## monoclinic LaY<sub>2</sub>Cu<sub>3</sub>O<sub>6</sub> [No. 12]
r²SCAN results
average volume per atom: 16.2 Å3/atom

## orthorhombic Ti<sub>3</sub>Zn<sub>2</sub>Al [No. 65]
MACE-MPA-0 (machine-learned potential) results
average volume per atom: 15.8 Å3/atom

## orthorhombic NbSi<sub>2</sub> [No. 63], under biaxial strain of -1.2% in the (001) plane
MACE-MPA-0 (machine-learned potential) results
average volume per atom: 14.7 Å3/atom
experimental value: unstrained NbSi2 (P6222): volume = 14.60 Å³/atom (diffraction)

## rhombohedral Mg<sub>2</sub>YNbO<sub>6</sub> [No. 146]
GGA-PBEsol results
average volume per atom: 11.5 Å3/atom

## tetragonal Hf<sub>2</sub>GeAs<sub>3</sub> [No. 115]
SevenNet-0 (machine-learned potential) results
average volume per atom: 19.0 Å3/atom

## rhombohedral CdGaF<sub>6</sub> [No. 148]
PET-MAD-S 1.6 (machine-learned potential) results
average volume per atom: 13.1 Å3/atom

## Co2NbSi2 [I4/mmm]
PET-OMat-S (machine-learned potential) results
average volume per atom: 12.9 Å3/atom

## monoclinic Al<sub>4</sub>Sb<sub>3</sub>As [No. 4]
GGA-PBEsol results
average volume per atom: 24.9 Å3/atom

## cubic HfRu<sub>3</sub>N<sub>4</sub> [No. 221]
r²SCAN results
average volume per atom: 10.4 Å3/atom

## CsCl-type RhGa
HSE results
average volume per atom: 13.5 Å3/atom
experimental value: volume = 13.55 Å³/atom (diffraction)

## rocksalt ScS
M06-SX results
average volume per atom: 17.6 Å3/atom
experimental value: volume = 17.23 Å³/atom (diffraction)

## cubic NaCaAs [No. 216]
r²SCAN results
average volume per atom: 27.6 Å3/atom

## MgPbSn4Se5S [Pm]
GGA-PBEsol results
average volume per atom: 25.6 Å3/atom

## 2H-WS<sub>2</sub>
optB88-vdW results
average volume per atom: 18.3 Å3/atom
experimental value: volume = 17.68 Å³/atom (diffraction)

## RhNiP [F-43m]
r²SCAN results
average volume per atom: 12.9 Å3/atom

## Sn5Si3 [Cm]
r2SCAN+SOC results
average volume per atom: 29.1 Å3/atom

## trigonal Zr<sub>2</sub>TaC<sub>3</sub> [No. 164]
HSE results
average volume per atom: 12.2 Å3/atom

## orthorhombic CaYGaSi [No. 38]
optB86b-vdW results
average volume per atom: 23.2 Å3/atom

## tetragonal Ti<sub>2</sub>RhPt [No. 123]
r²SCAN results
average volume per atom: 15.0 Å3/atom

## trigonal SrCa<sub>2</sub>S<sub>3</sub> [No. 164]
LDA results
average volume per atom: 23.0 Å3/atom

## GaIn3As2PSb [Cm]
r²SCAN results
average volume per atom: 27.8 Å3/atom

## cubic Li<sub>2</sub>PtSn [No. 216]
HISS results
average volume per atom: 15.5 Å3/atom

## tetragonal Y<sub>2</sub>LuCrO [No. 123], under 15 GPa
HSE results
average volume per atom: 18.6 Å3/atom

## Y2PtPd [Fm-3m]
MS2 results
average volume per atom: 21.0 Å3/atom

## rhombohedral MgCdSTe [No. 160]
BEEF-vdW results
average volume per atom: 29.9 Å3/atom

## trigonal Ba<sub>2</sub>SeH<sub>2</sub> [No. 164], under 8 GPa
r2SCAN+D4 results
average volume per atom: 22.8 Å3/atom

## Hf2ZrCN2 [P3m1]
optB86b-vdW results
average volume per atom: 12.0 Å3/atom

## Co2TiAl [P4/mmm]
SevenNet-0 (machine-learned potential) results
average volume per atom: 12.3 Å3/atom

## Sr2Sn4Te5S [C2/m]
MACE-MPA-0 (machine-learned potential) results
average volume per atom: 33.4 Å3/atom

## rhombohedral In<sub>2</sub>GaB<sub>6</sub> [No. 166]
HSE results
average volume per atom: 10.9 Å3/atom

## monoclinic Ag<sub>2</sub>CdSiSeTe<sub>3</sub> [No. 8]
HSE results
average volume per atom: 30.2 Å3/atom

## monoclinic BiSAt [No. 11], uniaxially strained by +3% along [100]
rVV10 results
average volume per atom: 37.1 Å3/atom